monoclinic Ba2SiO2S2 (space group P21/m) / GW (G₀W₀@r2SCAN) / computed direct gap Eg,dir: 5.161 eV
trigonal Ti5Cu3Co2 (space group P3m1) / DFT (PBEsol) / V/N: 13.6 Å3/atom
trigonal MoCl6 (space group P-31m), under 1 GPa / PBEsol+DMFT / long-time d-shell moment in the paramagnet (maximum over sites): 0.071 μ_B / instantaneous d-shell moment (maximum over sites): 1.698 μ_B
Ga4Al2PSb5 (space group P3m1) / SevenNet-0 (machine-learned potential) / formation energy: -0.19 eV atom⁻¹
trigonal W2TiSiC4 (space group P3m1) / r2SCAN meta-GGA / formation energy: 0.12 eV atom⁻¹
Zn2CuGaSe4 (space group Amm2) / r2SCAN meta-GGA / length of lattice vector a: 3.989 Å / unit-cell parameter b: 7.980 Å / c-axis length: 11.29 Å / density ρ: 5.360 g/cm3 / mean nearest-neighbor separation: 2.398 Å
VTl2F4 (space group I4/mmm), -1% biaxial strain in the (110) plane / r2SCAN meta-GGA / net magnetization: 0.43 μB per atom
tetragonal Fe5Pb (space group P4/mmm), ferromagnetic order / r2SCAN meta-GGA / net magnetization: 2.30 μB per atom
InGa4N2As3 (space group R3m), +1.2% uniaxial strain along [11-20] / DFT (PBEsol) / computed electronic band gap: 0.00 eV
orthorhombic Cs2AuBi (space group Cmcm), under biaxial strain of +3% in the (001) plane, other dimensions fixed / DFT (PBEsol) / total energy per atom referenced to zero strain: 7.133 meV per atom / avg. in-plane stress (+ = tension): 0.842 GPa
hexagonal Zr3O (space group P6322), +1% (0001) biaxial strain / r2SCAN meta-GGA / average DOS within approximately ±0.2 eV of the Fermi level: 0.631 states/eV per atom / total energy per atom referenced to zero strain: 2.828 meV per atom / avg. in-plane stress (+ = tension): 2.572 GPa
Sn2Si2SbPAs2 (space group C2) / AM05 / average DOS within approximately ±0.2 eV of the Fermi level: 0.174 states/eV per atom
tetragonal SrPbCr2O8 (space group I-4m2), in the SrCaCr2O8 lattice / CAM-B3LYP+SOC / computed electronic band gap: 6.44 eV
hexagonal FeCN2 (space group P-6m2) / DFT (PBEsol) / formation energy: 0.14 eV atom⁻¹
trigonal ZnS (space group P3m1), under biaxial strain of -2.4% in the (11-20) plane, other dimensions fixed / DFT (PBEsol) / CBM effective mass: 0.18 m_e [lab value: unstrained ZnS (phase not stated): electron mass = 0.28 m_e (300 K)]
monoclinic MnCoPd2Ni2 (space group P2/m) / PBEsol+SOC / net magnetization: 1.16 μB per atom
cubic Ca2ZnSn (space group Fm-3m) / DFT (PBEsol) / V/N: 25.6 Å3/atom
monoclinic CuInSn (space group C2/m), in the AuInSn lattice / HISS+SOC / computed electronic band gap: 0.00 eV
trigonal Rb2Sn2PBi (space group P3m1) / HSE06 hybrid DFT (remark: doubtful: the gap is so narrow that the bands may be crossed or inverted) / computed electronic band gap: 0.05 eV
monoclinic Hf3Zr2CrN6 (space group P2/m) / PET-OMat-S (machine-learned potential) / formation energy: -1.56 eV atom⁻¹
tetragonal Ca2FeMoO6 (space group P4/mmm) / TASK / net magnetization: 0.52 μB per atom [lab value: Ca2FeMoO6 (P21/c): net moment = 0.36 μB/atom (give or take 0.1, with Fe on 4% of the Mo sites, at 5 K, by SQUID magnetometry, on a polycrystal)]
trigonal C6H10O3 (space group P32), under 8 GPa / rVV10 / wavenumber of the lowest-lying optical phonon at the Brillouin zone centre (negative if imaginary): 61.17 1/cm
tetragonal Zn4SSePo2 (space group I-42m), ε_[110] = +1%, uniaxial / HSE06 hybrid DFT / computed direct gap Eg,dir: 0.932 eV
In3Ga4P4As3 (space group R3m), -1.5% biaxial strain in the (0001) plane / r2SCAN meta-GGA / computed electronic band gap: 0.55 eV